- AuPd2 in I4/mmm: HSE06 volume 16 A^3/atom
- AgAlS2 in P3m1, biaxially strained by +3% in the (0001) plane: GLLB-SC computed minimum direct band gap 3.406 eV; vs measured: unstrained AgAlS2 (I-42d): band gap 3.13 eV (single crystal, room-temperature gap)
- PbTe2 in Pa-3: r²SCAN (remark: doubtful) average κ_L at 300 K 0.546 W/mK, direction-averaged lattice contribution to the thermal conductivity at 300 K with every element isotopically pure 0.546 W/mK
- BaO2 in Cmcm: SevenNet-l3i5 (machine-learned potential) volume 22 A^3/atom; vs measured: BaO2 (I4/mmm): volume 16.33 Å³/atom (diffraction)
- GeI6RbSb in P312: PBEsol (remark: without LO-TO splitting) highest phonon wavenumber at q = 0 (without LO–TO splitting) 165 cm⁻¹
- ordered In0.5Al0.5P in P-4m2, at a pressure of 0.5 GPa: HSE06 computed bandgap energy 2.1 eV; vs measured: In0.5Al0.5P (zincblende random alloy, F-43m): smallest direct gap 2.6 eV (film, low-temperature optical absorption)
- Ag2Rh5 in I4/mmm, +3% uniaxial strain parallel to [001]: PET-OMat-S (machine-learned potential) strain-induced change in total energy 6.569 meV per atom, uniaxial stress σ (positive in tension) 4.653 GPa
- AgCl7Cs2 in I4/mmm: SCAN electron effective mass m* 0.58 m₀
- Cs2BiF6 in P-3m1: PBEsol incompressibility 21 GPa
- ordered Sc0.2Al0.8N in I-4m2: rVV10 volume 12 A^3/atom
- KMgNaTe2 in I-4m2: PET-OMat-S (machine-learned potential) enthalpy of formation -0.9 eV atom⁻¹
- CrB-type GeY in Cmcm, biaxially strained by -1.6% in the (001) plane: WC computed bandgap energy 0.0 eV; vs measured: unstrained GeY (Cmcm): band gap 0 eV (metallic, no gap)
- AlCuGaTa in Pmmm: PBEsol volume 14 A^3/atom
- LaNiSn in P4/nmm: HISS density of states N(E) averaged over approximately E_F ± 0.2 eV 0.448 states/eV per atom
- Au4Sc3Ti in P4/mmm: PBEsol lowest zone-centre optic mode frequency (negative when imaginary) 44.60 cm⁻¹
- ordered Ga0.6Al0.4As0.6P0.4 in Cm, shear strain of +2.25% between the [001] and [010] directions: PBEsol computed bandgap energy 1.2 eV
- hexagonal diamond Sn in P63/mmc, -1% biaxial strain in the (0001) plane: MACE-MPA-0 (machine-learned potential) volume 35 A^3/atom; vs measured: unstrained Sn (I41/amd): volume 27.06 Å³/atom (298 K, diffraction)
- MoP2 in C2/m: LDA density of states N(E) averaged over approximately E_F ± 0.2 eV 0.247 states/eV per atom
- AlB2-type B2Zr in P6/mmm: r²SCAN out-of-plane (c-axis) ρλ product 24.06 10⁻¹⁶ Ω m²
- Ru2VZn in P4/mmm, at a pressure of 16 GPa: r²SCAN ΔV/V -5.694 %
- wurtzite BP in P63mc: HSE03 (remark: doubtful: it includes the strain energy of another functional's geometry) E − E_ZB 12.40 meV per atom
- F6NaRh in R-3: LDA+U density of states N(E) averaged over approximately E_F ± 0.2 eV 0.865 states/eV per atom, spin polarisation near the Fermi level -99.93 %, maximum local spin moment 1.180 μ_B
- CaCu2SiP in I4mm: HISS lowest zone-centre optic mode frequency (negative when imaginary) 109.3 cm⁻¹
- Ca2PtGaN in P4/mmm: vdW-DF-cx enthalpy of formation -0.7 eV atom⁻¹
- Ge3O8Ti in Pmmm: HSE06 computed minimum direct band gap 3.036 eV
- RhScZn2 in I4/mmm: PBEsol room-temperature resistivity 16 μΩ-cm
- ZnGa2SnN4 in I-4: r²SCAN (remark: without LO-TO splitting) highest phonon wavenumber at q = 0 (without LO–TO splitting) 666 cm⁻¹
- In2PbRb2Sn in P4mm: OFR2 enthalpy of formation -0.3 eV atom⁻¹
- GePtTa in P21/m, constrained to the VPtGe lattice: HSE06 (remark: without LO-TO splitting) highest phonon wavenumber at q = 0 (without LO–TO splitting) 291 cm⁻¹
- CoMnNiZn in F-43m: HISS (remark: doubtful) lowest zone-centre optic mode frequency (negative when imaginary) 180.8 cm⁻¹
- ordered Mg0.5Cd0.5Se in P-4m2: PET-OMAD-S (machine-learned potential) arithmetic mean of the Voigt and Reuss shear moduli 13.18 GPa, Young's modulus E in the Hill approximation 36.31 GPa, maximum zone-centre phonon frequency ω_max of the modelled cell 279.2 cm⁻¹, enthalpy of mixing ΔH_mix from the F-43m end members MgSe and CdSe 2.535 meV per atom, isotropic Poisson ratio (VRH) 0.377, polycrystalline longitudinal sound velocity 3.850 km s⁻¹
- ordered Rb0.5K0.5NaSe0.5S0.5 in Imm2: HSE06 volume 29 A^3/atom